First-principles data

Calculations on CsLi2Sb (Amm2) with r2SCAN yield a volume of 33 Å³/atom. Calculations on orthorhombic ZrO2 (zirconium(IV) oxide) (#29) with PET-OMat-S (machine-learned potential) yield a volume of 12 Å³/atom. When it is measured, the volume is 11.28 Å³/atom (diffraction). Calculations on scheelite-type lead molybdenum oxide with PET-MAD-S 1.6 (machine-learned potential) yield a volume of 15 Å³/atom. As measured, it has a volume of 14.88 Å³/atom (diffraction). Calculations on MgZrSe2 (P63/mmc) with MS1 yield a volume of 20 Å³/atom. With PBEsol, we obtain for orthorhombic Co4ZrTaSi4 (#65) ((001) biaxial strain, ε = -0.8%) a volume of 13 Å³/atom. With r2SCAN, we obtain for Pd2Te2SeS (Pm) a volume of 22 Å³/atom. Calculations on AgCu2AsS4 (I-42m) with HISS yield a volume of 20 Å³/atom. Calculations on Ta2GaC (R-3m) with PET-MAD-S 1.6 (machine-learned potential) yield a volume of 14 Å³/atom. With PBEsol, we obtain for HgGa4P4Te (R3m) a volume of 22 Å³/atom. With r²SCAN+SOC, we obtain for monoclinic RbKPb2S3 (#8) a volume of 33 Å³/atom. With PBEsol, we obtain for rhombohedral Ba3Lu4O9 (#146) (+0.75% uniaxial strain parallel to [1-100]) a volume of 16 Å³/atom. Experimentally, unstrained Ba3Lu4O9 (R3) has a volume of 16.24 Å³/atom (diffraction). Calculations on LaMgAg2In2 (P-3m1) with SG4 yield a volume of 23 Å³/atom.